{"compound": "MnIrZn4", "space_group": "#12", "system": "uniaxial strain ∥ [100]: +1%", "method": "HSE06", "calculated band-gap energy [eV]": 0.00}
{"compound": "Ru3Ir2Ni2", "space_group": "#166", "system": "under biaxial strain of +1% in the (10-10) plane", "method": "HSE06", "calculated band-gap energy [eV]": 0.00}
{"compound": "wolframite NiWO4", "system": "uniaxial strain ∥ [010]: +3%", "measured": "NiWO4 (P2/c): optical gap 3.0 eV (from a Tauc plot that assumes an indirect gap, at room temperature, by optical absorption, on a platelet of compacted powder)", "method": "HSE06", "calculated band-gap energy [eV]": 3.59}
{"compound": "NiAu3In", "space_group": "#107", "system": "under biaxial strain of +2% in the (100) plane", "method": "r2SCAN", "calculated band-gap energy [eV]": 0.00}
{"compound": "MnNiSn", "space_group": "#194", "method": "LDA", "calculated band-gap energy [eV]": 0.00}
{"compound": "Pb2HgS2Br2", "space_group": "#12", "method": "HSE06", "calculated band-gap energy [eV]": 2.85}
{"compound": "wurtzite ZnSe", "space_group": "#186", "system": "uniaxial strain ∥ [1-100]: -1.5%", "measured": "unstrained ZnSe (wurtzite, P63mc): band gap 2.8 eV", "method": "HISS", "calculated band-gap energy [eV]": 2.87}
{"compound": "FeCo2NiPd", "space_group": "P1", "method": "PBEsol", "calculated band-gap energy [eV]": 0.00}
{"compound": "Hg5Se4Te", "space_group": "P3m1", "method": "HSE06", "calculated band-gap energy [eV]": 0.00}
{"compound": "Ru2CoPt4Al", "space_group": "#123", "system": "in the Ru2CoPt4Cu lattice", "method": "PBEsol", "calculated band-gap energy [eV]": 0.00}
{"compound": "InAlZnO4", "space_group": "R3m", "system": "on the lattice of InGaZnO4", "method": "B3LYP", "calculated band-gap energy [eV]": 3.77}
{"compound": "MgCoNi3O8", "space_group": "#166", "system": "under biaxial strain of -3% in the (11-20) plane", "method": "HISS", "remark": "doubtful: the cell isn't fully relaxed", "calculated band-gap energy [eV]": 0.00}
{"compound": "C2H7N3S2", "space_group": "#2", "method": "DD-r²SCANH", "calculated band-gap energy [eV]": 3.32}
{"compound": "Pb2ZnWO6", "space_group": "Fm-3m", "method": "HSE06@PBE", "calculated band-gap energy [eV]": 3.85}
{"compound": "HfTiO4", "space_group": "P4/nmm", "measured": "HfTiO4 (orthorhombic, Pbcn): optical gap 3.42 eV (film, as deposited, indirect allowed transition, XPS Hf:Ti 0.48:0.52, optical absorption)", "method": "r2SCAN", "calculated band-gap energy [eV]": 1.71}
{"compound": "C6H16B2Cl4N2", "space_group": "P-1", "system": "+4.5% biaxial strain in the (001) plane, other dimensions held", "method": "HSE06+D3", "calculated band-gap energy [eV]": 7.32}
{"compound": "Ni6SiGe", "space_group": "P4/mmm", "system": "P4/mmm order with 33% unlike pairs", "method": "mBEEF", "calculated band-gap energy [eV]": 0.00}
{"compound": "Pt4Pd4Ga", "space_group": "I4/mmm", "method": "HSE06", "calculated band-gap energy [eV]": 0.00}
{"compound": "NbSe2Cl2", "system": "free-standing 2D crystal, uniaxial strain εyy = +2%, y in-plane and ⊥ shortest lattice vector", "method": "PBEsol+DMFT", "calculated band-gap energy [eV]": 1.31}
{"compound": "Pd3Co2In2", "space_group": "#12", "system": "under biaxial strain of -3% in the (100) plane", "method": "r2SCAN", "calculated band-gap energy [eV]": 0.00}
{"compound": "cyclohexasulfur (S)", "system": "under biaxial strain of -2.25% in the (11-20) plane", "measured": "unstrained S (Fddd): band gap 2.5 eV", "method": "HSE06+D3", "calculated band-gap energy [eV]": 3.31}
{"compound": "TiRuFeGe", "space_group": "F-43m", "method": "HSE06", "calculated band-gap energy [eV]": 1.37}
{"compound": "HfAuCu4", "space_group": "#216", "method": "rev-vdW-DF2", "calculated band-gap energy [eV]": 0.00}
{"compound": "Pb2CdS2Se", "space_group": "#12", "method": "RS-DDH", "calculated band-gap energy [eV]": 0.82}
{"compound": "TiZr3SSe7", "space_group": "#156", "method": "HSE06+D3(BJ)", "calculated band-gap energy [eV]": 0.70}
{"compound": "Pb5CdSe3Te3", "space_group": "#156", "method": "CAM-B3LYP", "calculated band-gap energy [eV]": 3.15}
{"compound": "Hg3S2Se", "space_group": "#186", "system": "under biaxial strain of +2% in the (0001) plane", "method": "PBEsol", "calculated band-gap energy [eV]": 0.00}
{"compound": "PbCl2-type SnCl2", "system": "initial structure: Pnma", "measured": "band gap 3.9 eV (300 K, diffuse reflectance)", "method": "r²SCAN+rVV10", "calculated band-gap energy [eV]": 3.36}
{"compound": "BaSrScTiO6", "space_group": "#216", "method": "AM05", "calculated band-gap energy [eV]": 0.00}
{"compound": "FrK2NbO4", "space_group": "#121", "system": "+1.5% shear, axes [110] and [001]", "method": "B3PW91", "calculated band-gap energy [eV]": 5.50}
{"compound": "PbNbNO2", "space_group": "P4/mmm", "system": "at 12 GPa", "method": "PBEsol", "calculated band-gap energy [eV]": 0.00}
{"compound": "Pt3Zn4", "space_group": "R-3m", "method": "r2SCAN", "calculated band-gap energy [eV]": 0.00}